DFT results

Sc2In3N5 (space group Imm2) / MACE-MPA-0 (machine-learned potential) / volume per atom 15.6 A^3/atom
Au₂Cs₃Br (space group Immm), external pressure of 2 GPa / HSE06 / lowest Γ-point phonon frequency excluding acoustic modes (imaginary reported as negative) 19.73 cm⁻¹
Nb₃HfP₂ (space group I4mm) / PBEsol / orientationally averaged unscreened plasma frequency 4.432 eV / Drude ħω_p (ab-plane component) 4.391 eV / Drude ħω_p (c-axis component) 4.513 eV / product of resistivity and electron mean free path, averaged over directions 11.48 10⁻¹⁶ Ω m² / ab-plane ρ × λ 11.94 10⁻¹⁶ Ω m² / (ρλ)_c 10.65 10⁻¹⁶ Ω m²
Sr2Sb2O2S3 (space group C2/m), -2.4% biaxial strain in the (001) plane / HSE06 / calculated lowest direct band-gap energy E_dir 1.880 eV [measured: unstrained Sr2Sb2O2S3 (P21/c): band gap 2.44 eV (powder, diffuse reflectance)]